Computed values

crystal & space group & case & method & calculated electronic band gap [eV] & experiment \\
\hline
Sr$_{3}$NAs & Pm$\bar{3}$m, No. 221 & - & HSE06@PBE & 1.44 & - \\
Cu$_{2}$SiO$_{3}$ & Cmc2$_{1}$, No. 36 & - & PBEsol & 1.33 & - \\
TiNbCu$_{2}$ & P$\bar{6}$m2, No. 187 & - & r2SCAN & 0.00 & - \\
NiCu$_{3}$ & Pm$\bar{3}$m, No. 221 & on the lattice of PtCu3 & PBEsol & 0.00 & unstrained Cu0.75Ni0.25 (alloy, Fm-3m): band gap = 0 eV (metallic, no gap) \\
SnZnO$_{2}$ & I$\bar{4}$2d, No. 122 & - & r2SCAN & 0.32 & - \\
RhSe$_{2}$ (rhodium diselenide) & P4$_{2}$/mnm, No. 136 & - & vdW-DF-cx & 0.00 & RhSe2 (IrSe2 structure, Pnma): optical gap = 0.6 eV (polycrystal, n-type) \\
Ti2AlN & P63/mmc & +2.4% biaxial strain in the (0001) plane, other dimensions held & WC & 0.00 & unstrained Ti2AlN (MAX phase, P63/mmc): band gap = 0 eV (a metal, no gap) \\
NaAlGe & P4/nmm, No. 129 & - & LAK & 0.00 & - \\
NiAs-type IrSn & - & +1.6% biaxial strain in the (0001) plane & PBEsol & 0.00 & - \\
CsCl-type BePd & - & - & WC & 0.00 & - \\
YTl & R$\bar{3}$m, No. 166 & - & LDA & 0.00 & - \\
hcp lithium & - & - & r²SCAN+D3(BJ) & 0.00 & Li (bcc, Im-3m): band gap = 0 eV (a metal, no gap) \\
IrPtNiAl$_{3}$ & P4mm, No. 99 & - & r2SCAN & 0.00 & - \\
rocksalt scandium nitride & Fm$\bar{3}$m, No. 225 & +1.6% uniaxial strain along [110] & LDA & 0.00 & unstrained ScN (Fm-3m): band gap = 0.9 eV \\
Ti$_{2}$AlC MAX phase & - & at 5 GPa & LDA & 0.00 & Ti2AlC (MAX phase, P63/mmc) at ambient pressure: band gap = 0 eV (a metal, no gap) \\
Li$_{2}$RhGa & F$\bar{4}$3m, No. 216 & - & LDA & 0.00 & - \\
Mg3Sb2 & P-3m1 & +1.5% biaxial strain in the (0001) plane & PBE+D2 & 0.00 & unstrained Mg3Sb2 (hexagonal, P-3m1): band gap = 0.82 eV \\
antifluorite rubidium selenide & Fm$\bar{3}$m, No. 225 & +2.4% biaxial strain in the (001) plane & GW (G0W0 from PBE) & 3.22 & - \\
cubic sodium sulfide & - & - & PBE & 2.43 & - \\
rocksalt magnesium sulfide & - & +2% biaxial strain in the (001) plane, other dimensions held & PBE+D3(BJ) & 2.50 & - \\
Mg$_{2}$SeS & P4/mmm, No. 123 & - & PBE & 2.12 & - \\
CsAu (cesium auride) & Pm$\bar{3}$m, No. 221 & +1% biaxial strain in the (001) plane & HSE06 & 1.02 & unstrained CsAu (Pm-3m): band gap = 2.5 eV \\
rock-salt NaBr & Fm-3m & - & GW (G0W0 from PBE) & 6.65 & band gap = 7.1 eV \\
NbTiN$_{2}$ & R3m, No. 160 & - & PBEsol & 0.00 & - \\
tetragonal PbTiO3 & P4mm & - & HSE06 & 2.93 & - \\
rutile SnO2 & P42/mnm & -2.4% biaxial strain in the (001) plane, other dimensions held & HSE06@PBE & 3.23 & unstrained SnO2 (tetragonal, P42/mnm): band gap = 3.54 eV (300 K) \\
MoCoCu$_{2}$ & P4mm, No. 99 & on the lattice of TiCoCu2 & PBEsol & 0.00 & - \\
Al$_{2}$PAs & P$\bar{4}$m2, No. 115 & +4.5% biaxial strain in the (001) plane & LDA & 0.98 & - \\
zinc aluminate spinel & Fd$\bar{3}$m, No. 227 & +1.6% uniaxial strain along [001] & HSE06@PBE & 5.90 & - \\
rocksalt lithium chloride & Fm$\bar{3}$m, No. 225 & - & WC & 6.35 & optical gap = 8.6 eV (lowest absorption peak) \\
LiYSe$_{2}$ & R$\bar{3}$m, No. 166 & - & optB88-vdW & 1.60 & - \\
Au2PdSn & P-6m2 & - & PBE & 0.00 & - \\